Computed values

formula, space group, system, measured, method, mean atomic volume [Å3/atom]
BiInAu₂, P4/mmm, -, -, PET-MAD-S 1.6 (machine-learned potential), 24
In₄La₃Ge₂, C2/m, -, -, PET-OMAD-S (machine-learned potential), 27
BiNaS₂, I4₁/amd, -, -, MACE-MPA-0 (machine-learned potential), 24
Hf2ZrVN4, Pmmm, at 6 GPa, -, r2SCAN, 11
B27-TiB, -, +3% uniaxial strain parallel to [100], unstrained TiB (Pnma): volume 10.67 Å³/atom (diffraction), r²SCAN+rVV10, 11
SnGe2Si2, Imm2, +1.5% uniaxial strain along [100], -, PBEsol, 24
perfluoronaphthalene (C₁₀F₈), -, -, "volume 11.76 Å³/atom (100 K, diffraction)", PBEsol+D3(BJ), 11
FeMn, Cmmm, +1.2% equibiaxial strain in (010), -, PET-OMat-S (machine-learned potential), 11
NiPtFe₂N, P4/mmm, -, -, MACE-MPA-0 (machine-learned potential), 11
NbHf₃C₂N₂, R3m, -, -, r2SCAN, 12
Sn₄CuCoNi₂, P3̄m1, -, -, r2SCAN, 17
Na3NpO4, Fmmm, -, "volume 13.41 Å³/atom (298 K, diffraction)", SevenNet-l3i5 (machine-learned potential), 14